DFT results

Formula  Space group  Case  measured  Method  Mean atomic volume [Å³ per atom]
K₂SiAs₂  No. 72  -  -  r2SCAN+rVV10  29.0
Y₂Ca₃Sb₄  No. 19  -  -  r2SCAN meta-GGA  30.0
quartz (silicon dioxide)  No. 154  -  volume 12.58 Å³/atom (diffraction)  r2SCAN0  12.5
NbSn2Bi  C2/m  -  -  r2SCAN+rVV10  25.0
Al₂GeSb₂  No. 129  -  -  r2SCAN+rVV10  25.1
IrOsTi₃  No. 107  -  -  r2SCAN meta-GGA  15.0
ZnCo₂Ti₅C₅  No. 123  -  -  r2SCAN meta-GGA  10.7
PdNi₂O₄  No. 65  -  -  r2SCAN+U  10.7
TiSe2  R3m  -  TiSe2 (P-3m1): volume 21.60 Å³/atom (diffraction)  r2SCAN+rVV10  22.1
Be₃Ni₂Co  No. 164  -  -  r2SCAN meta-GGA  8.6
KSb3S6  C2/c  -  -  r2SCAN meta-GGA  26.4
Nb2Mn4Si5  Ibam  -  -  r2SCAN meta-GGA  13.2
PmP₂O₆Br  No. 4  -  -  r2SCAN+rVV10  15.8
BiIrCo₂  No. 11  no spin  -  r2SCAN+rVV10  15.8
Cu₇Hf₂  No. 12  no spin  -  r2SCAN meta-GGA  13.5
MoFeRbO₅  No. 4  -  -  r2SCAN meta-GGA  19.6
MoGeBi  No. 13  -  -  r2SCAN+rVV10  21.7
HfGaN₂  No. 164  -  -  r2SCAN meta-GGA  14.0
D022 Ni₃Mo  -  -  Ni3Mo (Pmmn): volume 11.90 Å³/atom (diffraction)  r2SCAN meta-GGA  11.6
NbLa₂O₄  No. 123  -  -  r2SCAN meta-GGA  15.7
TaAl₂O₅  No. 1  -  -  r2SCAN meta-GGA  9.6
AgCu2SbO4  Immm  -  -  r2SCAN+rVV10  13.6
ordered Hf₀.₅Ti₀.₅O₂  No. 113  -  -  r2SCAN+U  11.5
Bi₄RhScBa₃  No. 38  no spin  -  r2SCAN meta-GGA  34.2
Zr₃Si₂  No. 127  -  -  r2SCAN meta-GGA  18.7
Fe₆Ni₅SiO₁₆  No. 10  -  -  r2SCAN meta-GGA  10.0
La₂GeTe₄  No. 9  -  -  r2SCAN+rVV10  32.2
SrScO2  P4/mmm  -  -  r2SCAN meta-GGA  17.1
CrAuCuO₅  No. 62  -  -  r2SCAN+U  13.9
LaTa5N4  Cmcm  -  -  r2SCAN meta-GGA  13.8
HfRhAg₃O₅  No. 7  -  -  r2SCAN meta-GGA  14.0
AuSbO₂  No. 63  -  -  r2SCAN+rVV10  15.2